DFT results

r2SCAN+rVV10 gives a Va_Li^× center in Br4FeLi2 (Cmmm) (28 atoms/cell) a net spin magnetic moment per cell of 17 μB and a maximum local spin moment of 3.733 μB.
DFT-PBEsol gives Cu2InAlTe4 (I-42m) (remark: without LO-TO splitting) a maximum zone-center phonon frequency (no LO-TO splitting) of 325 cm⁻¹.
DFT (r2SCAN) gives the (0001) face of Cu3Ga3Pd (P63/m) (d_slab = 6.3 Å) an electron work function of 4.57 eV.
DFT (r2SCAN) gives the (110) face of CuTi3 (P4/mmm) (d_slab = 6.1 Å) an electron work function of 3.96 eV.
DFT-PBEsol predicts that Au4Ag2Cd3 (C2/m) has a near-Fermi-level density of states (DOS, window half-width ≈ 0.4 eV) of 0.271 states/eV per atom.
hybrid DFT (HSE06) predicts that a Pb_Hg center in zinc-blende mercuric sulfide (6.25% Pb-doped) has a computed largest energy gap near the Fermi level of 0.794 eV and a computed E_LUMO − E_HOMO of 0.794 eV. In the lab, HgS (F-43m) shows an optical gap of 0.54 eV (film, absorption edge from transmission and reflection).
DFT-PBEsol gives the (0001) face of Co2FeNi2 (R-3m) (d_slab = 10.1 Å) a computed E_gap of 0.00 eV.
DFT (r2SCAN) gives Mn substituting for Ti (next to 8 Rh and 4 Ti) in Ti3Rh2Au (P4/mmm) (1 in 12) a substitution energy E_sub of 0.31 eV.
DFT-PBEsol gives a (100) film of NiHfAs2 (about 10 Å thick (on the ordered crystal's own axes)) a lattice constant a of 3.786 angstrom, a b of 8.710 angstrom, an average distance from each atom to its closest neighbor of 2.491 angstrom and a height difference Δz between the highest and lowest atoms of 7.971 angstrom.
PET-MAD-S 1.6+D3(BJ) (machine-learned potential) predicts that LaYCu2S2Te2 (Pc) has a bulk modulus B of 67 GPa.
hybrid DFT (HSE06) gives a H_i^× center in CuFe2S3 (Pnma) (24 atoms per supercell, pure elements as reference) (remark: doubtful: it includes the strain energy of another functional's geometry) an E_form of -3.93 eV.
hybrid DFT (HSE06) gives the (001) face of Pt2Ta (Pnma) (d_slab = 8.5 Å) a computed E_gap of 0.00 eV.
SOGGA gives the (100) face of Ni2Sc2Si (Immm) (d_slab = 7.8 Å) a near-Fermi-level density of states (DOS, window half-width ≈ 0.2 eV) of 0.808 states/eV per atom.
Stillinger-Weber (force field) predicts that Cd4Zn2Se3STe2 (Cm) has a transverse elastic wave velocity in the polycrystal of 2.213 km s⁻¹ and a Debye temperature ΘD from the average sound velocity of 244.6 K.
DFT-PBEsol predicts that the (101) face of Hf4NiSn (P4/mcc) (d_slab = 8.4 Å) has a near-Fermi-level density of states (DOS, window half-width ≈ 0.2 eV) of 1.114 states/eV per atom.
HSE06+D3(BJ) predicts that HfSbSe4 (C2/m) has a near-Fermi-level density of states (DOS, window half-width ≈ 0.4 eV) of 0.240 states/eV per atom.
DFT (LDA) predicts that a Va_Ti^× center in Cl3N3Ti (P-1) (28 atoms/cell) (remark: doubtful: the moment doesn't fit the electron count, so bands are partly filled on this k-mesh) has a net spin magnetic moment per cell of 0.986 μB and a maximum local spin moment of 0.292 μB.
hybrid DFT (HSE06) predicts that a Va_Mo^× center in CrMo3 (Pm-3n) (32 atoms/cell) has a near-Fermi-level density of states (DOS, window half-width ≈ 0.4 eV) of 0.507 states/eV per atom.
DFT-PBEsol predicts that the (100) surface of Hf5C4N (C2/m) (18.7 Å film) has a near-Fermi-level density of states (DOS, window half-width ≈ 0.2 eV) of 0.297 states/eV per atom.
TM gives the (110) face of Cr3Ru (P4/mmm) (d_slab = 8.0 Å) (remark: doubtful) a net magnetization of 0.45 μB/atom.
hybrid DFT (HSE06) predicts that the (100) face of B2CPt2Th (I4/mmm) (d_slab = 3.8 Å) (remark: doubtful: it includes the strain energy of another functional's geometry) has a surface energy per unit area of 1.96 J/m².
DFT-PBEsol gives an Al_Sn center in HfPd9Sn2 (P4/mmm) (on 1 of 4 sublattice sites) a near-Fermi-level density of states (DOS, window half-width ≈ 0.4 eV) of 0.379 states/eV per atom.
MGGAC gives chalcopyrite AgInSe2 (I-42d) a computed largest energy gap near the Fermi level of 0.989 eV and a computed E_LUMO − E_HOMO of 0.989 eV. Experimentally, it has a band gap of 1.23 eV (chalcopyrite, 100 K, optical absorption).
r2SCAN-L gives a Hf_Ti center (12-fold site) in MnP2Ti6 (P31m) (on 1 of 18 sublattice sites) (remark: doubtful: it includes the strain energy of another functional's geometry) a substitution energy E_sub of 0.34 eV.
PBEsol+DMFT gives a Cd_Cu center in Cu2LaO4 (I41/a) (on 1 of 8 sublattice sites) (remark: doubtful: the cells may differ in a second way, such as a distortion that only some of them made, so their differences needn't come from the stated change) a maximum PM-phase persistent d-shell moment of 0.705 μB and a maximum short-time (τ = 0) d-shell moment of 0.910 μB.
PBEsol+D3(BJ) predicts that 3R-indium(II) selenide has a computed largest energy gap near the Fermi level of 0.358 eV and a computed E_LUMO − E_HOMO of 0.358 eV. Measurements on InSe (R3m) find a band gap of 1.35 eV (layered bulk crystal, polytype not specified, optical transmission).
DFT-PBEsol predicts that a neutral Mg vacancy in MgZrPdAg (F-43m) (32-atom cell, from the pure elements) has an E_form of 2.44 eV.
DFT-PBEsol gives the (100) face of CuO3Y (Pnma) (d_slab = 6.2 Å) a computed E_gap of 0.29 eV.
r2SCAN+SOC gives the (11-20) surface of WMoGe2 (P-6m2) (11.1 Å film) a near-Fermi-level density of states (DOS, window half-width ≈ 0.2 eV) of 0.375 states/eV per atom.
hybrid DFT (HSE06) gives P substituting for Te (site 4 of 4) in Ge8SSe3Te4 (Pm) (1 in 8) a computed largest energy gap near the Fermi level of 0.569 eV and a computed E_LUMO − E_HOMO of 0.000 eV.
HSEsol predicts that the (100) face of Br2Cl4Cs2Zr (C2/m) (d_slab = 12.8 Å) has a computed minimum direct band gap of 4.526 eV.
DFT (LDA) gives the (111) face of GaRh3 (Pm-3m) (d_slab = 10.9 Å) a near-Fermi-level density of states (DOS, window half-width ≈ 0.2 eV) of 1.330 states/eV per atom.